Task: estimate the MACE-MPA-0 (machine-learned potential) result for rhombohedral ZnBi₂SiO₆ (No. 146).
Answer: bulk modulus 94 GPa

Q: What does MACE-MPA-0 (machine-learned potential) give for orthorhombic HfZrTi₂O₈ (No. 47)?
A: The ΔHf is -3.34 eV per atom.

Task: estimate the PBE result for orthorhombic Zr₂CSi (No. 59) (at 1.5 GPa).
Answer: calculated bandgap energy 0.00 eV

Task: estimate the r2SCAN result for NbAl (Cmme).
Answer: electronic density of states near the Fermi level (within about 0.2 eV) 0.489 states/eV per atom and average Fermi velocity 4.996 10⁵ m/s

Task: estimate the r2SCAN result for monoclinic ordered Sn₀.₆₂₅Ge₀.₃₇₅ (No. 8) (+1% uniaxial strain along [010]).
Answer: longest Sn–X distance (X = first-shell neighbor) 2.840 Å and mean transverse strain ε_trans -0.224 %

Task: estimate the PBEsol result for simple cubic elemental silicon.
Answer: average volume per atom 15.8 A^3/atom
In experiments on Si (Fd-3m), the volume is 20.02 Å³/atom (diffraction).

Q: What does PBE give for tetragonal PbTiO3 (P4mm) (-1.6% uniaxial strain along [001])?
A: The E(ε) − E(0) is 0.487 meV per atom and the σ (uniaxial, tension positive) is -0.415 GPa.

Task: estimate the LDA result for triclinic Na₂ZnSnO₄ (No. 1).
Answer: relative energy vs. C2/m ordering 14.02 meV per atom

Task: estimate the PET-OMat-S (machine-learned potential) result for trigonal ordered Sn₀.₂₅Si₀.₇₅ (No. 156).
Answer: average volume per atom 23.9 A^3/atom

Q: What does PET-OMat-S (machine-learned potential) give for rhombohedral ordered PbS₀.₄Se₀.₆ (No. 166) (+0.5% uniaxial strain along [11-20])?
A: The E(ε) − E(0) is 0.089 meV per atom and the σ (uniaxial, tension positive) is 0.215 GPa.

Task: estimate the PBEsol result for tetragonal TaSbSe₅ (No. 107).
Answer: average volume per atom 45.2 A^3/atom

Q: What does r2SCAN give for cubic Sr (strontium) (No. 229)?
A: The elastic stiffness coefficient c44 is 9.78 GPa and the Poisson's ratio (Voigt–Reuss–Hill average) is 0.347.
As measured, Sr (fcc, Fm-3m) has a Poisson's ratio of 0.28 (polycrystal, derived from measured elastic moduli).